First-principles data

InGa$_2$SbAs$_2$ (space group No. 156), (11-20) slab, slab thickness = 4.3 Å
functional: HSE06
calculated band-gap energy: 1.95 eV

MgZnO$_2$ (space group No. 8)
functional: HSE06@PBE
calculated band-gap energy: 3.58 eV
measured: Mg0.5Zn0.5O (alloy): band gap = 4.5 eV (film)

NbTaMo$_2$ (space group No. 225), (110) slab, slab thickness = 9.0 Å
functional: LDA
calculated band-gap energy: 0.00 eV

Ge$_3$Si$_3$N$_8$ (space group No. 6)
functional: HSEsol
calculated band-gap energy: 4.82 eV

SrBiO$_2$I (space group No. 63)
functional: GGA-PBEsol
calculated band-gap energy: 2.78 eV

SnSi2Ge3 (space group I-4m2), (100) surface, 6.1 Å film, hydrogen-capped
functional: HSE06
calculated band-gap energy: 1.75 eV

NaAgClBr (space group No. 160), (11-20) slab, slab thickness = 8.3 Å
functional: HSE06
calculated band-gap energy: 3.77 eV

Mg2Zn2S3Se (space group Pmm2)
functional: HSE06
calculated band-gap energy: 3.33 eV

NaLiSe (space group No. 216), (110) slab, slab thickness = 9.2 Å
functional: LDA
remark: doubtful: the cells may differ in a second way, such as a distortion that only some of them made, so their differences needn't come from the stated change
calculated band-gap energy: 2.38 eV

GeSiO$_4$ (space group No. 14), (001) slab, slab thickness = 7.0 Å
functional: GGA-PBEsol
calculated band-gap energy: 2.92 eV

BaBiO2Br (space group I4mm), (100) surface, 8.1 Å film
functional: HSE06
calculated band-gap energy: 2.98 eV

In$_2$O$_3$ (space group No. 12), (100) slab, slab thickness = 19.3 Å
functional: GGA-PBE
calculated band-gap energy: 0.87 eV
measured: bulk In2O3 (Ia-3): band gap = 2.7 eV

SrHfCO (space group No. 160), (11-20) slab, slab thickness = 5.2 Å
functional: HSE06@PBE
calculated band-gap energy: 0.95 eV

WSSe (space group R3m)
functional: GGA-PBEsol
calculated band-gap energy: 0.78 eV
measured: WSSe (R3m): optical gap = 1.84 eV (film, 1 layer, photoluminescence band centre)

CaHfO$_2$F$_2$ (space group No. 160), (11-20) slab, slab thickness = 7.4 Å
functional: HSE06@PBE
calculated band-gap energy: 5.77 eV

LiBaBi (space group No. 189)
functional: LDA
calculated band-gap energy: 0.57 eV

In (space group No. 166), (10-11) slab, slab thickness = 5.8 Å
functional: RPBE
calculated band-gap energy: 0.00 eV
measured: bulk In (I4/mmm): band gap = 0 eV (a metal, no gap)

MnFeS$_2$O$_8$ (space group No. 12)
functional: HSE06
calculated band-gap energy: 4.22 eV

InGaSeTe, 2D sheet
functional: HSE06
calculated band-gap energy: 1.20 eV

Cd$_3$In$_2$SnO$_8$ (space group No. 8)
functional: LDA
remark: doubtful: the gap is so narrow that the bands may be crossed or inverted
calculated band-gap energy: 0.14 eV

Y$_4$CaCdSe$_8$ (space group No. 216)
functional: HSE06@PBE
calculated band-gap energy: 2.16 eV

InAlO$_3$ (space group No. 161), (11-20) slab, slab thickness = 10.3 Å
functional: HSE06
calculated band-gap energy: 3.39 eV

D023 ZrAl$_3$, (100) slab, slab thickness = 10.0 Å
functional: r2SCAN+D3(BJ)
calculated band-gap energy: 0.00 eV
measured: bulk ZrAl3 (tetragonal, I4/mmm): band gap = 0 eV (a metal, no gap)

TiCu (space group P4/mmm), (110) surface, 5.6 Å film
functional: GGA-PBE
calculated band-gap energy: 0.00 eV